1. NaRaCuF6 (P312): r2SCAN volume 17 Å³ per atom
2. GaAl8 (I4/mmm): r2SCAN volume 16 Å³ per atom
3. Co2Pd (Fd-3m): r2SCAN volume 12 Å³ per atom
4. Cr5MnIr6 (Immm): r2SCAN volume 14 Å³ per atom
5. Rb4SiSe4 (P4_2/nmc): r²SCAN+rVV10 volume 35 Å³ per atom
6. Fr5AgCl4 (I4/mmm): r²SCAN+rVV10 volume 45 Å³ per atom
7. FeSi-type AuBe: r2SCAN volume 13 Å³ per atom [measured: volume = 12.71 Å³/atom (diffraction)]
8. MgRuIn (Cmcm): r2SCAN volume 18 Å³ per atom
9. Sc4Ni2RhCu (R-3m): r2SCAN volume 16 Å³ per atom
10. Pt2AuIn4 (R-3m): r2SCAN volume 22 Å³ per atom
11. PdPtZn (Cmcm): r2SCAN volume 14 Å³ per atom
12. C18H10N4 (C2/c): r²SCAN+rVV10 volume 10 Å³ per atom